formula	symmetry	observed	theory	shear modulus [GPa]	Young's modulus [GPa]
HgVTe2	P63/mmc	-	r²SCAN	10	27
NiGa	P213	-	r²SCAN	71	186
As2Te3	P63	-	r2SCAN+D4	7	18
SbAsTe3	C2/m	-	r2SCAN+rVV10	19	46
SmCr2Si2	P4/nmm	-	r²SCAN	46	118
MnAl3C3	R3m	-	r²SCAN	81	206
Ba3Mn4Hg2As4	P-3m1	-	r²SCAN	25	64
LiFeSe2	P3m1	-	r2SCAN+rVV10	9	26
LaMnAsTe	I-4m2	-	r2SCAN+rVV10	30	77
V4O5	I4/m	-	r2SCAN+U	106	266
calcium metagermanate garnet	-	CaGeO3 (Pnma): shear modulus = 109.5 GPa (ultrasonic interferometry with synchrotron X-rays)	r²SCAN	67	172
Sc2WOs4IrB2	P4/mbm	-	r²SCAN	150	384